Computed values

P-Cu2WS4, isolated sheet, 2 layers; optB88-vdW; cleavage energy 0.36 J/m2
Ba2SrCaTi4O12 (space group I4/mmm, No. 139); r²SCAN (remark: doubtful: it includes the strain energy of another functional's geometry); energy of mixing from BaSrTi2O6 and BaCaTi2O6 in the P4/mmm structure 0.391 meV/atom
HgBrI (space group P-4m2, No. 115), substitutional Te on the Br site, 25% Te; PBE+D3(BJ); net spin moment of the cell 0.999 μB; largest spin moment on one atom 0.349 μB
BiSbSeTe2, isolated sheet; GGA-PBE; hole mass (harmonic mean over directions) 0.563 m_e
omega-Zr (space group P6/mmm), (0001) surface, 8.3 Å film; ADP (force field); surface energy 1.29 J/m2 [experimental value: Zr (α (hcp), P63/mmc): mean surface energy = 1.9 J/m²]
(010) BaSr4O5 surface (space group Immm, No. 71), 5.2 Å film; GGA-PBEsol; mean distance to the nearest neighbour 2.416 Å; distance between the film's outermost nuclei 3.163 Å; shortest distance between two atoms 2.382 Å
PbO (space group Pmn21), sheet, 4 layers; PBE+D3(BJ); cleavage energy 0.42 J/m2
MoP (space group P-6m2, No. 187); PET-OMAD-S (machine-learned potential); formation energy -0.76 eV/atom
WTiO4 (space group Pmma), (100) surface, 3.9 Å film; DFT-LDA; density of states within about 0.2 eV of the Fermi level 0.209 states/eV per atom
GeSi2N4 (space group P21/m, No. 11), neutral Si-site vacancy (site 2 of 2), 28-atom cell; PBE+D3(BJ); largest spin moment on one atom 0.841 μB
Sn3GeSi8 (space group P1, No. 1); r²SCAN (remark: doubtful: it includes the strain energy of another functional's geometry); formation energy 0.09 eV/atom
SnSi13 (space group R3, No. 146), substitutional B on the Si site (site 4 of 5), 1 in 26; DFT-LDA (remark: doubtful: it includes the strain energy of another functional's geometry); substitution energy 0.79 eV
(111) bcc Mo surface, 6.3 Å film; GGA-PBE; work function 3.91 eV [experimental value: work function = 4.4 eV (single crystal, (111) face, thermionic emission)]
In3GaSe4 (space group P3m1, No. 156), neutral Cu interstitial, 32-atom cell, from the pure elements; SevenNet-l3i5+D3(BJ) (machine-learned potential); formation energy 0.83 eV
β-Si3N4 (space group P63/m, No. 176), neutral Li interstitial, 28-atom cell, Si-rich; DFT-LDA (remark: doubtful: it includes the strain energy of another functional's geometry); formation energy 1.84 eV
(0001) Cu2ZrP2 surface (space group P-3m1, No. 164), 18.3 Å film; MS2; density of states within about 0.2 eV of the Fermi level 0.152 states/eV per atom